{"compound": "AgAuF6", "space_group": "No. 148", "method": "PBEsol", "calculated max. energy gap near EF [eV]": 0.294, "calculated electronic gap between occupied and empty levels [eV]": 0.294}
{"compound": "BiSeO", "space_group": "No. 139", "system": "P at the Se position, 1 in 10", "method": "r2SCAN+D4", "calculated max. energy gap near EF [eV]": 0.372, "calculated electronic gap between occupied and empty levels [eV]": 0.000}
{"compound": "IrBaCsH6", "space_group": "No. 216", "system": "Pd at the Ir position, 1 in 8", "method": "HSE06", "calculated max. energy gap near EF [eV]": 3.094, "total spin magnetic moment of the cell [μ_B]": 1, "largest local spin magnetic moment μ_spin [μ_B]": 0.192}
{"compound": "ordered Y3Sc0.5In0.5N4", "space_group": "No. 10", "system": "P at the N position (site 3 of 4), 1 in 16", "method": "PBEsol", "calculated max. energy gap near EF [eV]": 0.431, "calculated electronic gap between occupied and empty levels [eV]": 0.431}
{"compound": "VSrNaF6", "space_group": "No. 149", "system": "neutral Sr self-interstitial, 27-atom cell", "method": "r2SCAN", "calculated max. energy gap near EF [eV]": 4.590, "calculated electronic gap between occupied and empty levels [eV]": 0.000}
{"compound": "PtSSe", "space_group": "No. 166", "system": "vanadium at the Pt position, 1 in 8", "method": "B3PW91", "remark": "doubtful: the moment doesn't fit the electron count, so bands are partly filled on this k-mesh", "calculated max. energy gap near EF [eV]": 0.483, "calculated electronic gap between occupied and empty levels [eV]": 0.000, "total spin magnetic moment of the cell [μ_B]": 1.25, "largest local spin magnetic moment μ_spin [μ_B]": 1.489}
{"compound": "WMnCu6Se8", "space_group": "No. 115", "system": "neutral Se monovacancy (next to 3 Cu and 1 Mn), 32-atom cell", "method": "HSE06", "calculated max. energy gap near EF [eV]": 0.326, "calculated electronic gap between occupied and empty levels [eV]": 0.266, "total spin magnetic moment of the cell [μ_B]": 8, "largest local spin magnetic moment μ_spin [μ_B]": 4.343}
{"compound": "Cd4Mg2Se3Te3", "space_group": "No. 8", "system": "neutral Cd monovacancy (site 1 of 4), 36-atom cell", "method": "AM05", "calculated max. energy gap near EF [eV]": 1.017, "calculated electronic gap between occupied and empty levels [eV]": 0.000}
{"compound": "Ga7P3As4", "space_group": "No. 160", "system": "Se at the As position (site 3 of 4), 6.25% Se", "method": "r2SCAN+D3(BJ)-ATM", "calculated max. energy gap near EF [eV]": 1.029, "calculated electronic gap between occupied and empty levels [eV]": 0.000}
{"compound": "ordered AgGa0.5Al0.5O2", "space_group": "No. 82", "system": "neutral Ag monovacancy (site 2 of 2), 32-atom cell", "method": "HSE06", "calculated max. energy gap near EF [eV]": 1.948, "calculated electronic gap between occupied and empty levels [eV]": 0.000, "total spin magnetic moment of the cell [μ_B]": 1, "largest local spin magnetic moment μ_spin [μ_B]": 0.092}
{"compound": "In2CuAuTe4", "space_group": "No. 121", "system": "Tl at the In position, 1 in 8", "method": "HSE06", "calculated max. energy gap near EF [eV]": 0.288, "calculated electronic gap between occupied and empty levels [eV]": 0.288}
{"compound": "Ti6Li2O13", "space_group": "No. 12", "expt.": "band gap 3.52 eV (powder)", "method": "PBE0", "calculated max. energy gap near EF [eV]": 5.438, "calculated electronic gap between occupied and empty levels [eV]": 5.438}
{"compound": "tetragonal WO3", "space_group": "No. 130", "system": "Al at the W position, 1 in 8", "expt.": "undoped WO3 (monoclinic): band gap 2.6 eV (approximate value)", "method": "r2SCAN+rVV10", "calculated max. energy gap near EF [eV]": 0.325, "calculated electronic gap between occupied and empty levels [eV]": 0.259}
{"compound": "Ga5In2P2As5", "space_group": "No. 44", "method": "r2SCAN+D3(BJ)", "calculated max. energy gap near EF [eV]": 0.915, "calculated electronic gap between occupied and empty levels [eV]": 0.915}
{"compound": "Al2FeLaO6", "space_group": "No. 146", "system": "F at the O position (site 1 of 2), 4.17% F", "method": "DSH", "remark": "not the ground state; doubtful", "calculated max. energy gap near EF [eV]": 3.195}
{"compound": "ordered In0.25Ga0.75P0.875As0.125", "space_group": "No. 160", "system": "B at the Ga position (site 6 of 6), 1 in 18", "method": "PBEsol", "calculated max. energy gap near EF [eV]": 0.446, "calculated electronic gap between occupied and empty levels [eV]": 0.446}
{"compound": "SnGa2MgN4", "space_group": "No. 121", "system": "In at the Sn position, 1 in 4", "method": "r2SCAN+D3(BJ)", "remark": "doubtful", "calculated max. energy gap near EF [eV]": 1.467}
{"compound": "SnRb2Te5", "space_group": "No. 69", "system": "Sb at the Te position (6-fold site), 1 in 20", "method": "HSE12", "calculated max. energy gap near EF [eV]": 0.940, "calculated electronic gap between occupied and empty levels [eV]": 0.940, "total spin magnetic moment of the cell [μ_B]": 1, "largest local spin magnetic moment μ_spin [μ_B]": 0.463}
{"compound": "double perovskite PtLa2MgO6", "system": "Ca at the Mg position, 1 in 4", "method": "DD-RSH-CAM", "calculated max. energy gap near EF [eV]": 5.027, "calculated electronic gap between occupied and empty levels [eV]": 5.027}
{"compound": "hexagonal Y2O3", "space_group": "No. 164", "system": "H at the O position (6-fold site), 5.56% H", "expt.": "undoped Y2O3 (Ia-3): band gap 5.6 eV (approximate value)", "method": "r2SCAN+rVV10", "calculated max. energy gap near EF [eV]": 4.247, "calculated electronic gap between occupied and empty levels [eV]": 0.000}
{"compound": "ordered CdS0.75Se0.125Te0.125", "space_group": "No. 160", "system": "neutral Cd monovacancy (site 7 of 8), 48-atom cell", "method": "HSE06", "calculated max. energy gap near EF [eV]": 1.222, "calculated electronic gap between occupied and empty levels [eV]": 0.000}
{"compound": "YLuO3", "space_group": "R-3", "system": "Ti substituting for Y, 1 in 6", "method": "r2SCAN+D3(BJ)", "calculated max. energy gap near EF [eV]": 3.365, "calculated electronic gap between occupied and empty levels [eV]": 0.799}
{"compound": "SnSb2Te4", "space_group": "No. 166", "method": "HSE06", "calculated max. energy gap near EF [eV]": 0.488, "calculated electronic gap between occupied and empty levels [eV]": 0.488}
{"compound": "MoLi3O3F3", "space_group": "No. 146", "system": "neutral Li monovacancy (site 2 of 3), 40-atom cell", "method": "HSE06", "calculated max. energy gap near EF [eV]": 4.702, "calculated electronic gap between occupied and empty levels [eV]": 0.241, "total spin magnetic moment of the cell [μ_B]": 1, "largest local spin magnetic moment μ_spin [μ_B]": 0.215}
{"compound": "ordered In0.875Ga0.125Se0.875S0.125", "space_group": "No. 6", "method": "CAM-B3LYP", "calculated max. energy gap near EF [eV]": 3.535, "calculated electronic gap between occupied and empty levels [eV]": 3.535}
{"compound": "Al4Ga2InP7", "space_group": "No. 44", "system": "neutral Ga-on-P antisite defect (site 2 of 7), 28-atom cell", "method": "PBEsol", "remark": "doubtful: the moment doesn't fit the electron count, so bands are partly filled on this k-mesh", "calculated max. energy gap near EF [eV]": 0.322, "calculated electronic gap between occupied and empty levels [eV]": 0.000}
{"compound": "Cd6Se5Te", "space_group": "No. 25", "method": "GW (G0W0 from r2SCAN)", "calculated max. energy gap near EF [eV]": 1.198, "calculated electronic gap between occupied and empty levels [eV]": 1.198}
{"compound": "CdAuRbS2", "space_group": "No. 54", "system": "neutral Au-on-Cd antisite defect, 40-atom cell", "expt.": "undoped CdAuRbS2 (orthorhombic): band gap 2.81 eV", "method": "HSE06", "calculated max. energy gap near EF [eV]": 1.741, "calculated electronic gap between occupied and empty levels [eV]": 0.881, "total spin magnetic moment of the cell [μ_B]": 1, "largest local spin magnetic moment μ_spin [μ_B]": 0.236}
{"compound": "ordered In0.875Ga0.125Se0.75S0.25", "space_group": "No. 156", "system": "neutral S monovacancy (site 2 of 2), 48-atom cell", "method": "r2SCAN+D4", "calculated max. energy gap near EF [eV]": 0.757, "calculated electronic gap between occupied and empty levels [eV]": 0.757}
{"compound": "Cd2MgS2Te", "space_group": "No. 156", "system": "neutral Te monovacancy, 24-atom cell", "method": "RS-DDH+SOC", "calculated max. energy gap near EF [eV]": 1.680, "calculated electronic gap between occupied and empty levels [eV]": 1.680}
{"compound": "LuFrS2", "space_group": "No. 194", "system": "Ca at the Lu position, 1 in 8", "method": "HSE06", "remark": "doubtful: the k-mesh, or the interpolation on it, may be too coarse", "calculated max. energy gap near EF [eV]": 2.746, "total spin magnetic moment of the cell [μ_B]": 0.500, "largest local spin magnetic moment μ_spin [μ_B]": 0.068}
{"compound": "ordered ScSBr0.5I0.5", "space_group": "No. 25", "method": "MS1", "calculated max. energy gap near EF [eV]": 2.223, "calculated electronic gap between occupied and empty levels [eV]": 2.223}